DFT results

| compound | symmetry | system | theory | calculated energy band gap [eV] | expt. |
|---|---|---|---|---|---|
| CsLiI2 | Immm | - | DFT-HSE06 | 4.86 | - |
| hexagonal BaCdOPo | P63mc, no. 186 | (11-20) surface, film thickness 11.1 Å | DFT-PBEsol | 1.52 | - |
| monoclinic In3Se2S2 | C2/m, no. 12 | (1 1 0) surface, film thickness 11.1 Å | DFT-HSE06 | 0.00 | - |
| In2SeS | P63mc | - | HISS | 1.77 | - |
| tetragonal Cs2TcBr4I2 | I4/mmm, no. 139 | (1 0 0) surface, film thickness 11.7 Å | rev-vdW-DF2 | 0.00 | - |
| SnSi3 | Cm | - | HISS+SOC | 0.84 | - |
| trigonal Ni2Ga2Al | P-3m1, no. 164 | (11-20) surface, film thickness 8.0 Å | TASK | 0.00 | - |
| monoclinic SnSSe | P2/m, no. 10 | isolated sheet, 1-layer slab | TASK | 1.76 | SnSSe (alloy, P-3m1): band gap 1.59 eV (nanostructure, diffuse reflectance) |
| cubic Ba4TeSe3 | Im-3m, no. 229 | - | DFT-PBEsol | 0.93 | - |
| orthorhombic distrontium cerate | Pbam, no. 55 | (1 0 0) surface, film thickness 15.2 Å | DFT-HSE06 | 3.25 | - |
| alpha-rubidium azide | - | - | DFT-PBEsol | 4.21 | - |
| rhombohedral Ta3Nb4Co6 | R-3m, no. 166 | (10-11) surface, film thickness 8.4 Å | HISS | 0.00 | - |
| rhombohedral CaSnN2 | R-3m, no. 166 | (10-10) surface, film thickness 9.5 Å | DFT-PBEsol | 0.00 | bulk CaSnN2 (R-3m): band gap 2.3 eV (UV-vis diffuse reflectance) |
| MgPdGa | - | thin film exposing the (10-10) face, thickness t ≈ 8 Å (ordered-cell indices) | DFT-HSE06 | 0.00 | - |
| cubic zirconium nitride | - | (0 0 1) surface, film thickness 11.4 Å | DFT-r2SCAN | 0.00 | bulk ZrN (NaCl type, Fm-3m): band gap 0 eV (a metal, no gap) |
| monoclinic Au6Ag5Sn | C2/m, no. 12 | - | EV93 | 0.00 | - |
| orthorhombic Ga3PAs2 | C2221, no. 20 | (1 1 0) surface, film thickness 15.9 Å | HISS+SOC | 1.71 | - |
| triclinic CuAgGeS3 | P1, no. 1 | - | PBEsol+D3(BJ) | 0.37 | - |
| cubic Cs2ThI6 | Fm-3m, no. 225 | (1 1 1) surface, film thickness 20.6 Å | DFT-HSE06 | 4.11 | - |
| CuFeSb | R3m | - | SOGGA | 0.00 | - |
| monoclinic Sc8Sn2Se3S3 | C2/m, no. 12 | - | DFT-PBEsol | 0.00 | - |
| hexagonal Ti2CuAl3 | P63/mmc, no. 194 | (10-10) surface, film thickness 4.4 Å | DFT-HSE06 | 0.00 | - |
| monoclinic gallium monochloride | C2/m, no. 12 | isolated sheet, 2-layer | HSE06+D3 | 1.48 | - |
| tetragonal TaVW4 | P4/mmm, no. 123 | - | HSE12+SOC | 0.00 | - |